In experiments on HAlO2 (Pnma), the volume is 7.38 Å³/atom (diffraction). PET-MAD-S 1.6 (machine-learned potential) predicts that diaspore (HAlO2) [Pnma] has a mean atomic volume of 7 Å³ per atom.

PET-OMat-S (machine-learned potential) predicts that FeVSi2 [P21] has a mean atomic volume of 12 Å³ per atom.

GGA-PBEsol predicts that Tl2Ga2SeS3 [Pma2] has a mean atomic volume of 24 Å³ per atom.

Measurements on Ag3PS4 (Pmn21) find a volume of 21.32 Å³/atom (diffraction). GGA-PBEsol gives Ag3PS4 [Pmn21, no. 31] a mean atomic volume of 21 Å³ per atom.

MACE-MPA-0 (machine-learned potential) gives Cs4Te5Se [Cm] (remark: doubtful: it relaxed to a cell whose proportions differ from the given one's by over 8%) a mean atomic volume of 49 Å³ per atom.

PET-OMAD-S (machine-learned potential) gives HfZrSi2S2 [P4mm, no. 99] a mean atomic volume of 16 Å³ per atom.

GGA-PBEsol predicts that GeSb2Se4 [R-3m, no. 166] has a mean atomic volume of 23 Å³ per atom.

GGA-PBEsol gives Tl3GeF7 [P4/mbm, no. 127] a mean atomic volume of 17 Å³ per atom.

Experiment gives Sn (Fd-3m) a volume of 34.19 Å³/atom (diffraction). GGA-PBE predicts that α-Sn [Fd-3m, no. 227] has a mean atomic volume of 37 Å³ per atom.

PET-OMAD-S (machine-learned potential) gives Mg6As3P [R-3m] a mean atomic volume of 23 Å³ per atom.

Measurements on PbSe (Fm-3m) find a volume of 28.71 Å³/atom (diffraction). rSCAN predicts that B1 PbSe has a mean atomic volume of 29 Å³ per atom.

MACE-MPA-0 (machine-learned potential) gives TaW2 [Fmmm] a mean atomic volume of 17 Å³ per atom.

MACE-MPA-0 (machine-learned potential) predicts that nickel indium antimonide (Ni3In2Sb2) [Cm, no. 8] has a mean atomic volume of 18 Å³ per atom.

r²SCAN predicts that Pb2CdHg3Se2Te4 [Cm, no. 8] has a mean atomic volume of 34 Å³ per atom.

r²SCAN gives Zn4SiGe3N8 [P1, no. 1] a mean atomic volume of 12 Å³ per atom.

GGA-PBE gives ordered In0.8Al0.2As [Cm, no. 8] a mean atomic volume of 28 Å³ per atom.